DFT results

crystal, symmetry, case, experiment, theory, remark, atomic volume [A^3/atom]
LaAuAs, P3m1, -, -, DFT (r2SCAN), -, 24.0
W2AuPd3, Pmm2, -, -, r2SCAN+SOC, -, 15.2
Zr2VCr, R-3m, -, -, hybrid DFT (HSE06), doubtful, 19.4
ordered CdS0.8Se0.2, Cm, +3% uniaxial strain along [010], -, DFT (r2SCAN), -, 26.2
SnPdTe3S, Cm, -, -, rVV10, -, 26.8
ordered Hg0.25Cd0.75O, Pmmm, -, -, DFT (r2SCAN), -, 13.4
CsInO2, R3m, -, -, DFT (PBEsol), -, 16.8
Sc4NbTe4, C2/m, -, -, PET-MAD-S 1.6 (machine-learned potential), -, 25.9
MoCuAl2, P4/mmm, -, -, optB88-vdW, -, 14.4
BaIrNiAu, R3m, -, -, DFT (r2SCAN), -, 23.0
SrIr2Ge2, Fmmm, -, -, BLYP, -, 20.9
LaPtPdIn, R3m, -, -, PET-OMat-S (machine-learned potential), -, 22.5
RuPt3, I4/mmm, -, -, PET-MAD-S 1.6 (machine-learned potential), -, 14.8
SnMoS4, Cm, -, -, rVV10, -, 21.4
Ni8AgAu, P2/m, -, -, r2SCAN+rVV10, -, 12.0
ScAl2N3, P-6m2, -0.75% uniaxial strain along [1-100], -, MACE-MPA-0 (machine-learned potential), -, 11.1
AgBiSF2, Cmcm, -, -, DFT (PBEsol), -, 19.3
MgRh2In, P4/mmm, -, -, hybrid DFT (HSE06), -, 15.5
KNaYScTe4, P2/m, -, -, r2SCAN+D3(BJ), -, 31.9
Sr6As3P, Cm, -, -, hybrid DFT (HSE06), doubtful: it relaxed to a cell whose proportions differ from the given one's by over 8%, 33.2
YZrN2, C2/m, -, -, vdW-DF3-opt1, -, 13.0
CsGeSbI6, P312, at 2 GPa, -, LAK, -, 44.3
ordered GaP0.25As0.75, P3m1, -, -, GFN1-xTB (tight binding), -, 23.6
ordered Sr0.5Ba0.5Br, R-3m, -, -, MACE-MPA-0 (machine-learned potential), doubtful: it relaxed to a cell whose proportions differ from the given one's by over 8%, 50.0
HfPd2Cu, I4/mmm, -, -, hybrid DFT (HSE06), -, 15.4
SiC, Imm2, +1.5% biaxial strain in the (001) plane, unstrained SiC (R3m): volume 10.35 Å³/atom (diffraction), DFT (r2SCAN), -, 11.5
CuGaI4, I-4, at 1.5 GPa, CuGaI4 (I-4) at ambient pressure: volume 35.91 Å³/atom (diffraction), DFT (PBEsol), -, 31.9
YZrCd2, P4/mmm, -, -, PET-MAD-S 1.6 (machine-learned potential), -, 23.7
Pd2AgZn6, P-62m, -, -, r2SCAN+SOC, -, 14.6
MgCa2F6, P-31m, -1.5% uniaxial strain along [0001], -, DFT-LDA, -, 12.5
Ge2C, I-4m2, -, -, PET-MAD-S 1.6 (machine-learned potential), -, 15.0
Ba2Ag2S2Se, C2/m, -, -, vdW-DF3-opt2, -, 27.9